DFT results

Si$_2$O$_7$ (#166)
functional: r2SCAN
incompressibility: 51 GPa

BaSnV2O7 (Pc)
functional: r2SCAN+rVV10
mean refractive index change per unit pressure: 25.32 10⁻³ per GPa
highest photoelastic stress coefficient: 18.96 per TPa
max. AOFM for longitudinal acoustic waves: 30.60 10⁻¹⁵ s³/kg
largest Brillouin scattering figure of merit n⁷p²/ρv: 867 10⁻⁹ m² s/kg

Pb$_2$S$_5$ (#5)
functional: optB86b-vdW
volumetric mass density: 5.40 g/cm³
signed distance to the hull of all other phases (positive above): 36 meV atom⁻¹

phenakite (Be$_2$SiO$_4$)
functional: r2SCAN
average volume per atom: 8.8 Å³/atom
observed: volume 8.75 Å³/atom (298 K, diffraction)

VAlO$_4$ (#148), temperature: 300
functional: Boltzmann equation in r2SCAN+rVV10
r2SCAN BTE lattice thermal conductivity at 300 K, averaged over x, y and z: 10.65 W/m-K
lattice thermal conductivity along the least conductive direction at 300 K (dispersion-corrected r2SCAN): 3.51 W/m-K
ratio of maximum to minimum directional lattice thermal conductivity at 300 K from the Boltzmann transport equation with the r2SCAN functional: 4.05
mean relative phonon linewidth at 300 K (dispersion-corrected r2SCAN): 1.1 %
coherence fraction κ$_C$/(κ$_P$ + κ$_C$) at 300 K from r2SCAN BTE calculations: 2.72 %

PtCa$_2$O$_4$ (#61)
functional: r2SCAN
average volume per atom: 12.7 Å³/atom

CrLi$_3$F$_6$ (#146)
functional: r2SCAN+U, at 300 K with vibrations
V(300 K) from r2SCAN+U including phonons: 10.03 Å³/atom

HgCd2ZnSb4 (P21)
functional: r2SCAN
formation energy: -0.05 eV/atom

CuZrHf (#69), (101) face
functional: r2SCAN
work function: 3.77 eV

Ga$_2$ZnON$_2$ (#36), temperature: 300
functional: r2SCAN
largest eigenvalue of κ$_{lat}$ (r2SCAN, phonon BTE, T = 300 K): 50.14 W/m-K
isotope-pure κ$_{ph}$ at T = 300 K, averaged over directions (BTE, r2SCAN): 49.51 W/m-K
four-phonon scattering fraction for heat-carrying modes at 300 K from the Boltzmann transport equation with r2SCAN: 6.3 %
phonon MFP at 50% of cumulative κ$_L$ at 300 K from the Boltzmann transport equation with r2SCAN: 316.3 nm
lattice contribution to the thermal conductivity along a at 300 K (Boltzmann transport, r2SCAN functional): 43.64 W/m-K
κ$_{ph}$(300 K) parallel to b from the Peierls–Boltzmann equation at the r²SCAN level: 47.92 W/m-K

Pd$_3$CuO$_4$ (#53)
functional: HSE06
average volume per atom: 12.0 Å³/atom

SrTi2O5 (Cmcm)
functional: r2SCAN
average volume per atom: 12.2 Å³/atom
observed: SrTi2O5 (Cmm2): volume 24.65 Å³/atom (diffraction)

SnTiO$_4$ (#65)
functional: Meep, on r2SCAN with the gap of HSE06
wire-grid polarization extinction ratio (PER) at 248 nm: 14.5 dB
wire-grid pass-axis transmission (248 nm): 50 %

AgKSe (#63), (100) face
functional: r2SCAN+rVV10
valence band maximum below the vacuum level: 4.82 eV

HgMgAs$_8$ (#4)
functional: HSE06
calculated energy band gap: 0.71 eV

delafossite InCuO$_2$ (#166)
functional: r2SCAN
volumetric mass density: 6.39 g/cm³
signed distance to the hull of all other phases (positive above): 21 meV atom⁻¹
cohesive energy per atom: 4.32 eV/atom